Simulation summary

With GGA-PBEsol, we obtain for a (0 0 1) slab of CoNiGeSi (P21/m, monoclinic) (17.5 Å film) a ⟨d_NN⟩ of 2.285 angstrom, a vertical distance between the film's topmost and bottommost nuclei of 16.33 angstrom and a minimum nearest-neighbour distance of 2.266 angstrom.
Calculations on a substitutional iron impurity at the tin site (Fe_Sn) in cubic barium stannate (25% Fe) with PBE+U (remark: doubtful: the moment doesn't fit the electron count, so bands are partly filled on this k-mesh) yield a total magnetic moment per cell of 4.29 Bohr magnetons and a max. atomic spin moment m_s of 3.964 Bohr magnetons.
Calculations on a (0 0 1) slab of KO4Cl (Pnma, orthorhombic) (7.3 Å film) with GGA-PBE (remark: doubtful: it includes the strain energy of another functional's geometry) yield a surface energy of 0.13 J/m².
Calculations on a (1 0 0) slab of KAgTe (P4/nmm, tetragonal) (9.4 Å film) with PBE+D3(BJ) yield a conduction band minimum below the vacuum level of 2.47 eV.
Calculations on a (0 1 0) slab of orthorhombic calcium chloride (Pnnm, orthorhombic) (9.7 Å film) with r²SCAN yield a calculated direct gap E_g,dir of 6.013 eV. Measurements on bulk CaCl2 (Pnnm) find a band gap of 10.5 eV (single crystal, XPS and quantum yield).
Calculations on the (001) surface of PbCl2-type ThS2 (Pnma) (8.6 Å film) with DFT-LDA yield a conduction band minimum below the vacuum level of 4.09 eV.
With PBE0@PBE, we obtain for the (100) surface of GeSiO4 (Pmn21) (4.2 Å film) an ionization energy of 8.94 eV.
With vdW-DF-C09, we obtain for a (0001) slab of lonsdaleite-type tin (11.3 Å film, hydrogen-capped) (remark: doubtful) a work function of 4.54 eV.
Calculations on a (1 1 1) slab of CuAl3 (Pm-3m, cubic) (4.5 Å film) with GGA-PBEsol yield a ⟨d_NN⟩ of 2.707 angstrom, a vertical distance between the film's topmost and bottommost nuclei of 2.384 angstrom and a minimum nearest-neighbour distance of 2.707 angstrom.
Calculations on a neutral carbon vacancy (V_C) (next to 3 Nb and 3 Zr) in Zr3NbC4 (R-3m, rhombohedral) (32-atom cell) with r²SCAN+rVV10 yield a DOS near E_F (about ±0.4 eV) of 0.239 states/eV per atom.
With GGA-PBE, we obtain for In4AsP3 (Cm, monoclinic) an alloy formation enthalpy from the P63mc parent compounds InP and InAs of 5.326 meV atom⁻¹.
Calculations on the (10-10) surface of hcp Au (P63/mmc) (15.1 Å film) with PET-OMat-S (machine-learned potential) yield a surface energy of 0.64 J/m². In experiments on Au (fcc, Fm-3m), the mean surface energy is 1.4 J/m² (solid surface tension).
Calculations on a (11-20) slab of Ga2NP (P3m1, trigonal) (3.5 Å film) with r²SCAN+D4 yield a surface energy of 0.51 J/m².
Calculations on a sheet of Ge4H with r²SCAN yield an ionization energy of 4.44 eV.
With HSE06+D3(BJ), we obtain for a (11-20) slab of InGaSb2 (P3m1, trigonal) (9.1 Å film) a conduction band minimum below the vacuum level of 3.65 eV.
Calculations on Be2Si2AsP3 (Pm, monoclinic) with GGA-PBEsol yield a DOS near E_F (about ±0.4 eV) of 0.086 states/eV per atom and an alloy formation enthalpy from the R3m parent compounds BeSiP2 and BeSiAs2 of 14.57 meV atom⁻¹.
Calculations on CuAl7 (Pmmm, orthorhombic) with MACE-MPA-0 (machine-learned potential) yield a ΔE_f of -0.02 eV per atom.
With PET-OMat-S (machine-learned potential), we obtain for Zn4Se3S (Pm-3m, cubic) a mean atomic volume of 18.8 A^3/atom.
Calculations on a (10-10) slab of wurtzite mercury sulfide (P63mc, hexagonal) (14.7 Å film) with GGA-PBE yield a ⟨d_NN⟩ of 2.540 angstrom, a vertical distance between the film's topmost and bottommost nuclei of 12.65 angstrom and a minimum nearest-neighbour distance of 2.456 angstrom.
Calculations on a neutral nitrogen-on-silicon antisite (N_Si) in β-silicon nitride (28-atom cell, N-rich) with GGA-PBE yield a formation enthalpy of 7.41 eV.
With GGA-PBEsol, we obtain for a (1 0 0) slab of MgZn2O3 (C2, monoclinic) (9.7 Å film) a calculated VBM–CBM gap of 1.69 eV. As measured, MgZn2O3 (alloy, P63mc) has a band gap of 3.99 eV (film, optical transmission).
With WC, we obtain for YVRu2 (P4/mmm, tetragonal) a DOS near E_F (about ±0.2 eV) of 0.751 states/eV per atom and a ⟨v_F⟩ of 2.731 10⁵ m/s.
Calculations on a neutral gallium-on-indium antisite (Ga_In) (site 4 of 4) in In4GaAlN6 (P3m1, trigonal) (36-atom cell) with DFT-LDA yield a mean outward relaxation of the nearest neighbours around the defect of -0.163 angstrom and a maximum host-atom displacement Δr_max of 0.190 angstrom.
Calculations on a sheet of MgAu2SiS4 (Pmn21, orthorhombic) (2 layers) with PBE+D3(BJ) yield a conduction band minimum below the vacuum level of 3.55 eV.
Calculations on IrCuAl2 (P4/mmm, tetragonal) with GGA-PBEsol yield a lowest optical-branch frequency at the BZ center (negative for an imaginary mode) of 122.8 cm⁻¹.
Calculations on α-tin monosulfide (Pnma, orthorhombic) with GGA-PBE yield a mean atomic volume of 25.5 A^3/atom. Experiment gives SnS (Pnma) a volume of 24.54 Å³/atom (diffraction).
Calculations on Si2CGe (P3m1, trigonal) with GGA-PBEsol yield an a of 3.412 angstrom, a cell length c of 5.976 angstrom, a crystallographic density D_x of 3.882 g/cc, a ⟨d_NN⟩ of 2.036 angstrom and a minimum nearest-neighbour distance of 1.910 angstrom.
Calculations on a neutral osmium vacancy (V_Os) in CsCl-type TiOs (32-atom cell) with GGA-PBE yield a DOS near E_F (about ±0.4 eV) of 0.298 states/eV per atom.
With GGA-PBE, we obtain for the (11-20) surface of GeSiC (P3m1) (8.3 Å film) a work function of 4.33 eV.
Calculations on a (100) film of diniobium carbide (about 11 Å thick, with W for the outermost Nb) with r²SCAN yield a DOS near E_F (about ±0.2 eV) of 0.564 states/eV per atom.
Calculations on a sheet of HfSeTe (P3m1, trigonal) (2 layers) with PBE+D3(BJ) (remark: doubtful) yield a work function of 4.75 eV.
Calculations on a substitutional phosphorus impurity at the sulfur site (P_S) in a sheet of tungsten disulfide (under -2% of biaxial strain in its plane, 1 in 24) with GGA-PBE yield an a of 3.123 angstrom, a height difference Δz between the highest and lowest atoms of 3.292 angstrom, an average distance from the impurity site to the 3 nearest atoms of 2.457 angstrom and a relative variation of the area per atom of 0.000 %.